K2N3I in P4/mbm
functional: revM06
theoretical smallest direct gap: 6.710 eV

GaGeTe in C2/m, +0.75% uniaxial strain along [100]
functional: hybrid DFT (HSE06)
theoretical smallest direct gap: 0.822 eV

MgZn2S3 in I-4m2, at 2 GPa
functional: B1WC
theoretical smallest direct gap: 3.601 eV

caesium hexafluorogermanate in Fm-3m
functional: HSE06@PBE
theoretical smallest direct gap: 8.691 eV

B3GaAlSb5 in R3m
functional: HSEsol+SOC
remark: doubtful: the gap is so narrow that the bands may be crossed or inverted
theoretical smallest direct gap: 0.220 eV

beryllium monosulfide in P-3m1, (0001) biaxial strain, ε = -3%
functional: HSE06+D3
theoretical smallest direct gap: 6.024 eV
energy relative to the unstrained cell: 21.07 meV/atom
mean in-plane stress, positive in tension: -7.492 GPa

Rb2Cd2SnTe4 in C2/m, lattice fixed to that of Cs2Cd2SnTe4
functional: PBE0
theoretical smallest direct gap: 2.530 eV

PbBi2SnO6 in R3
functional: hybrid DFT (HSE06)
theoretical smallest direct gap: 3.553 eV

N in C2221
functional: DD-RSH-CAM
theoretical smallest direct gap: 15.63 eV
lab value: N2 (Pa-3): optical gap 8.5 eV (film, 6 K, VUV absorption)

Al3N2P in Imm2, (001) biaxial strain, ε = -0.8%
functional: hybrid DFT (HSE06)
theoretical smallest direct gap: 0.381 eV

PtF2Br2 in Cmmm
functional: HSE06+D3(BJ)
theoretical smallest direct gap: 1.992 eV
shear modulus (Hill average): 17.67 GPa
Young's modulus (Hill average): 44.26 GPa
Poisson's ratio (Hill average): 0.252

Al2Cu2S2TeSe in Cm
functional: DD-RSH-CAM
theoretical smallest direct gap: 1.148 eV